Simulation summary

RbCl3 (P4/mmm) by r2SCAN+rVV10 -> average volume per atom 39.3 Å³ per atom
Cs₂MnF₆ (Fm-3m) by r2SCAN+U -> average volume per atom 19.9 Å³ per atom
Hf₃Co₄Si₄ (Immm), ISPIN = 1 by r2SCAN -> average volume per atom 13.6 Å³ per atom
ReSbO₆ (R-3) by r2SCAN -> average volume per atom 12.2 Å³ per atom
Tl₃AsO₄ (P6₃) by r2SCAN -> average volume per atom 21.5 Å³ per atom
Zr6CdZn (P4/mmm) by PBEsol -> average volume per atom 21.0 Å³ per atom
Pt₂In (P6₃/mmc) by PBE -> average volume per atom 17.4 Å³ per atom
BeGeN2 (Pna21) by PBE -> average volume per atom 9.4 Å³ per atom
CdCrO4 (Cmcm) by r2SCAN -> average volume per atom 14.3 Å³ per atom; vs observed: volume 14.29 Å³/atom (diffraction)
MnH(NH₂) (Pma2) by r2SCAN+rVV10 -> average volume per atom 9.1 Å³ per atom
KMgBe3F9 (P63) by r2SCAN0 -> average volume per atom 13.1 Å³ per atom
RbBeNbO₄ (I-4) by HSE06 -> average volume per atom 17.7 Å³ per atom